Simulation summary

| Compound | Symmetry | Case | Method | Remark | Result | measured |
|---|---|---|---|---|---|---|
| Cd₃HgSb₄AsP₃ | Cm | - | MACE-MPA-0 (machine-learned potential) | - | highest Gamma-point phonon wavenumber of the calculated cell 234.1 1/cm; ΔE_mix vs. R3m Cd₃HgSb₄As₄ and R3m Cd₃HgSb₄P₄ -1.455 meV per atom | - |
| Ti₆GaSi | P6̄m2 | - | r2SCAN | - | ΔEf -0.43 eV/atom | - |
| MgAgGaSe₃ | Cm | - | HSE06 | - | calculated direct band gap 1.341 eV | - |
| lanthanum vanadate | I4₁/a | - | MS1 | - | volume per atom 13.6 Å^3/atom | LaVO4 (P21/c): volume = 13.91 Å³/atom (diffraction) |
| TaTi₂Ru | P4/mmm | constrained to the ZrTi₂Ru lattice | PBEsol | - | e-ph resistivity at 300 K (I ∥ ab) 26.60 μΩ cm; e-ph resistivity at 300 K (I ∥ c) 55.42 μΩ cm; λe-ph 0.621; electronic mean free path at T = 300 K 3.686 nm | - |
| Mo2TaNbC4 | Pmmm | - | r2SCAN | - | mass per unit volume 9.897 g cm⁻³; avg. NN distance rNN 2.194 Å; length of lattice vector a 3.128 Å; cell length b 4.418 Å; c 6.239 Å; mean bond length between the Mo site and its 6 nearest neighbours 2.209 Å | - |
| Al₇P₂As₃Sb₂ | R3m | - | r2SCAN | - | softest optical mode frequency at q = 0 (negative if unstable) 38.59 1/cm | - |
| In₂S₂Te | I4₁md | - | TASK | - | calculated direct band gap 2.900 eV | - |
| RuZn2Ge | P63/mmc | - | HSE06 | - | bulk modulus B0 135 GPa | - |
| Al₂NP | P3m1 | (0001) in-plane biaxial strain of -1% | PBEsol | without LO-TO splitting | top zone-centre optical mode 718 1/cm | - |
| Ca2LaTaO6 | P21/c | - | optB86b-vdW | - | calculated direct band gap 4.157 eV | - |
| LiTlS | P3m1 | - | GW (G₀W₀@HSE06) | - | calculated energy gap 2.49 eV | - |
| 1T-palladium diselenide | - | 4 GPa | r²SCAN+D3(BJ) | - | density of states N(E) averaged over approximately EF ± 0.2 eV 0.386 states/eV per atom; Fermi velocity averaged over the Fermi surface 5.874 10⁵ m/s | - |
| W₄NiGaC₂ | P6̄m2 | - | PBEsol | doubtful: the average over energy may be far from the value at the Fermi level itself, and can even change the other way | density of states N(E) averaged over approximately EF ± 0.2 eV 0.685 states/eV per atom | - |
| ZrTaC | P2₁/m | - | r²SCAN+SOC | - | volume per atom 15.3 Å^3/atom | - |
| Co₄Rh | I4/m | - | HSE06 | - | net spin moment 1.76 Bohr magnetons per atom | - |
| NbIrTiAl | F4̄3m | - | HSE06 | not the ground state | ΔEf -0.69 eV/atom | - |
| AlCu₃ | R3̄m | - | HSE06 | - | volume per atom 12.5 Å^3/atom | - |
| TiRu₄Zn₂Ge | P4/mmm | - | r2SCAN | - | calculated energy gap 0.00 eV | - |
| K₂CsI₂Br | Immm | - | MS2 | - | calculated energy gap 4.39 eV | - |
| InAl₃N₃Sb | Pm | - | PBEsol | - | ΔEf -0.52 eV/atom | - |
| Ba₄Zn₂Bi₃P | Cm | - | MACE-MPA-0 (machine-learned potential) | without LO-TO splitting | top zone-centre optical mode 215 1/cm | - |
| SnHf₂S₂Se₄ | C2 | - | PET-OMat-S+D3(BJ) (machine-learned potential) | - | bulk modulus B0 35 GPa | - |
| SrLa₂Ag | P4mm | - | PBEsol | - | elastic constant C33 35.74 GPa; elastic constant C44 20.33 GPa; ħω_p (directional average) 3.085 eV; ħω_p,ab 3.144 eV; intraband plasma energy for polarisation parallel to the c axis 2.963 eV; bulk resistivity × MFP, directional mean 18.16 10⁻¹⁶ Ω m² | - |
| iron disilicide | P4/mmm | (001) in-plane biaxial strain of -2.4% | rev-vdW-DF2 | - | softest optical mode frequency at q = 0 (negative if unstable) 229.8 1/cm | - |
| Ga₂AlP₃ | I4̄m2 | 6 GPa | PBEsol+D3 | - | calculated direct band gap 1.611 eV | - |
| V₃MoSi₂Ge₂ | Pmm2 | constrained to the Ti₃MoSi₂Ge₂ lattice | HSE06 | - | density of states N(E) averaged over approximately EF ± 0.2 eV 0.507 states/eV per atom | - |
| Sr₂PdTeO₆ | C2/m | - | r2SCAN | - | calculated energy gap 1.74 eV | - |
| Y₂BiSbO₈ | Cmmm | - | LDA | - | hole effective mass (harmonic mean over directions) 1.886 m_e | - |
| MgZnIn4O8 | R3m | - | PBEsol | - | Hill shear modulus 56.48 GPa; isotropic Young's modulus in the Voigt–Reuss–Hill (VRH) scheme 150.4 GPa; elastic constant C11 244.7 GPa; elastic constant C12 116.4 GPa; elastic constant C13 100.9 GPa | - |
| TaTi₂Mo₃Al₂ | C2 | - | rVV10 | - | density of states N(E) averaged over approximately EF ± 0.2 eV 1.157 states/eV per atom | - |
| magnesium metasilicate | R32 | - | LMBJ | doubtful | hole effective mass (harmonic mean over directions) 3.443 m_e | - |